DFT results

MACE-MPA-0 (machine-learned potential) run on O6 Sn1 Ta3 in P63/mcm finished: cell volume per atom = 14 Å^3/atom
PBEsol+U run on Cd1 O3 Ti1 in Imma finished: orientationally averaged effective hole mass (harmonic average) = 1.689 m₀
MACE-MPA-0 (machine-learned potential) run on Ge1 Si1 in Pmna finished: shear modulus (VRH average) = 46.19 GPa, isotropic Young's modulus in the Voigt–Reuss–Hill (VRH) scheme = 116.0 GPa
PW91 run on Ge4 Ni3 Pt1 in Pm, under biaxial strain of -1% in the (100) plane finished: average DOS within approximately ±0.2 eV of the Fermi level = 0.344 states/eV per atom
GFN1-xTB (tight binding) run on Ge1 Si14 Sn1 in P-42m, -1.5% strain applied along the [100] axis finished: cell volume per atom = 22 Å^3/atom
PBE run on As2 Ga1 In4 P3 in R3m finished: calculated band gap = 0.0 eV
LDA run on N-phase NaNbO3 finished: effective mass of electrons = 0.69 m₀
PBE run on Ni1 Sb2 in Pnnm, under biaxial strain of -1% in the (010) plane finished: average DOS within approximately ±0.2 eV of the Fermi level = 0.430 states/eV per atom, strain energy per atom = 2.450 meV atom⁻¹, mean in-plane stress σ∥ (positive = tensile) = -1.826 GPa
CHGNet 0.3.0 (machine-learned potential) run on Mo3 N7 W4 in P-6m2, under biaxial strain of -2.4% in the (11-20) plane finished: cell volume per atom = 10 Å^3/atom
rigid-ion Morse (force field) run on O7 Sc2 Si1 Ti1 in Cm, +1% strain applied along the [100] axis finished: cell volume per atom = 13 Å^3/atom
r2SCAN+rVV10 run on rock-salt YN finished: incompressibility = 173 GPa
PBE run on fcc Cu finished: incompressibility = 142 GPa; vs experimental value: bulk modulus 140 GPa (293 K, soft)
SCAN run on Ge1 Si7 W4 in Amm2 (remark: doubtful: it includes the strain energy of another functional's geometry) finished: enthalpy of formation = -0.2 eV per atom
PBE run on Mg4S2SeTe in P3m1 finished: orientationally averaged effective hole mass (harmonic average) = 0.477 m₀, shear modulus (VRH average) = 16.33 GPa, isotropic Young's modulus in the Voigt–Reuss–Hill (VRH) scheme = 43.75 GPa, elastic tensor component C11 = 69.22 GPa, elastic tensor component C12 = 36.85 GPa
PBE run on t-ZrO2 finished: cell volume per atom = 12 Å^3/atom; vs experimental value: volume 11.13 Å³/atom (diffraction)
PET-MAD-S 1.6 (machine-learned potential) run on Se8 Sn1 Ti3 in P-4 finished: lowest ω_opt(Γ) (< 0 if imaginary) = 40.77 cm^-1
PBE run on Au5 Sr1 in P6/mmm, -0.75% strain applied along the [0001] axis (remark: without LO-TO splitting) finished: highest optical phonon frequency at Γ = 164 cm^-1
PBE run on Mn1 Te2 Zn1 in R-3m finished: longitudinal wave velocity of the polycrystalline aggregate = 3.505 km s⁻¹, isotropic aggregate VS = 1.825 km s⁻¹, Debye temperature (elastic) = 209.1 K
optB88-vdW run on HfTe2 in P-3m1 finished: cell volume per atom = 31 Å^3/atom
PET-MAD-S 1.6 (machine-learned potential) run on Cu4SnP4 in P-43m finished: enthalpy of formation = 0.1 eV per atom
PBEsol run on Mo1 O2 V1 in P-3m1 (remark: doubtful) finished: average DOS within approximately ±0.2 eV of the Fermi level = 0.590 states/eV per atom, mean magnitude of the group velocity on the Fermi surface = 5.545 10⁵ m/s
LDA run on Fe3 Ni4 Pt1 in P4/mmm finished: average DOS within approximately ±0.2 eV of the Fermi level = 0.913 states/eV per atom, DOS spin polarization near EF = -49.24 %, maximum spin magnetic moment on a single atom = 2.681 Bohr magnetons
SevenNet-0 (machine-learned potential) run on Cu2 Fe2 Ni1 in Immm finished: enthalpy of formation = 0.1 eV per atom
PET-OMat-S (machine-learned potential) run on H1 I1 La2 Se2 in Pmm2, under biaxial strain of -1% in the (100) plane finished: strain energy per atom = 0.945 meV atom⁻¹, mean in-plane stress σ∥ (positive = tensile) = -0.524 GPa